formula	symmetry	system	functional	remark	volume [Å³ per atom]	experimental value
HfZr3N4	Pm-3m	-	GGA-PBEsol	-	11.7	-
CaZn₂Sb₂	#164	-	GGA-PBE	-	26.1	volume 25.50 Å³/atom (diffraction)
rocksalt sodium fluoride	#225	-	GGA-PBEsol	-	12.4	volume 12.49 Å³/atom (341 K, diffraction)
Ag2Ga3	P-3m1	-	GGA-PBE	-	19.6	-
ferroelectric sodium nitrite	-	+0.5% (010) biaxial strain	DFT-LDA	-	12.1	unstrained NaNO2 (Imm2): volume 13.00 Å³/atom (30 K, diffraction)
soda niter (NaNO₃)	-	2.5 GPa	SCAN	-	11.1	NaNO3 (R-3c) at ambient pressure: volume 12.28 Å³/atom (diffraction)
TiCuAl2	P4/mmm	-	r2SCAN meta-GGA	-	14.4	-
RuPdSi₂	#123	-	r2SCAN+SOC	-	13.2	-
L10 PdPt	P4/mmm	-	GGA-PBEsol	-	14.7	-
InAl2P2As	I-4m2	-	GGA-PBEsol	-	22.8	-
zincblende cadmium(II) selenide	#216	4.5 GPa	Stillinger-Weber (force field)	-	25.7	CdSe (P63mc) at ambient pressure: volume 28.05 Å³/atom (diffraction)
NiAs-type SnCu	-	-1% [0001] uniaxial strain	DFT-LDA	-	17.6	unstrained SnCu (P63/mmc): volume 19.33 Å³/atom (diffraction)
CsCl-type ZnAu	-	-	r2SCAN meta-GGA	-	15.6	volume 15.58 Å³/atom (diffraction)
CaPd₂As₂	#139	-	GGA-PBEsol	-	18.6	-
K₂CdCl₄	#139	-	r2SCAN meta-GGA	-	30.1	-
Ca3TlCd2	P-3m1	-	GGA-PBEsol	-	27.0	-
CdCl₂ (cadmium dichloride)	#166	6 GPa	PBE+D3(BJ)	-	21.5	CdCl2 (R-3m) at ambient pressure: volume 24.94 Å³/atom (diffraction)
B₂NP	#115	+0.5% [001] uniaxial strain	r2SCAN meta-GGA	-	8.7	-
B1 calcium monoselenide	-	+1% (001) biaxial strain	PET-OMat-S (machine-learned potential)	-	27.0	-
MgZnO₂	#187	+2% [1-100] uniaxial strain	rigid-ion Morse (force field)	-	11.0	-
AgRhO₂	#166	-	PET-MAD-S 1.6 (machine-learned potential)	doubtful: it relaxed to a cell whose proportions differ from the given one's by over 8%	11.8	-
rocksalt lithium chloride	#225	-	GGA-PBEsol	-	16.3	volume 17.00 Å³/atom (diffraction)
FeSi-type cobalt monosilicide	-	1.5 GPa	GGA-PBEsol	-	10.5	-
TaW₂Nb	#216	-	PET-OMAD-S (machine-learned potential)	-	16.5	-
C15 LaMg₂	#227	-	PET-MAD-S 1.6 (machine-learned potential)	-	28.0	volume 28.27 Å³/atom (diffraction)
PtSnO₂	#166	-	GGA-PBEsol	-	14.5	-
ZrWN	P3m1	-	MACE-MPA-0 (machine-learned potential)	-	13.8	-
TaTiC₂	#123	superlattice period 1 + 1	r2SCAN meta-GGA	-	10.7	-
zinc-blende AlP	F-43m	-	r2SCAN meta-GGA	-	20.6	-
rocksalt columbium carbide	-	7.5 GPa	MACE-MPA-0 (machine-learned potential)	-	11.2	NbC (Fm-3m) at ambient pressure: volume 11.16 Å³/atom (diffraction)
rock-salt AgCl	Fm-3m	at 6 GPa	r2SCAN meta-GGA	-	19.4	AgCl (Fm-3m) at ambient pressure: volume 21.33 Å³/atom (diffraction)
AlCu₃	#47	-	EAM (force field)	doubtful: it relaxed to a cell whose proportions differ from the given one's by over 8%	13.2	-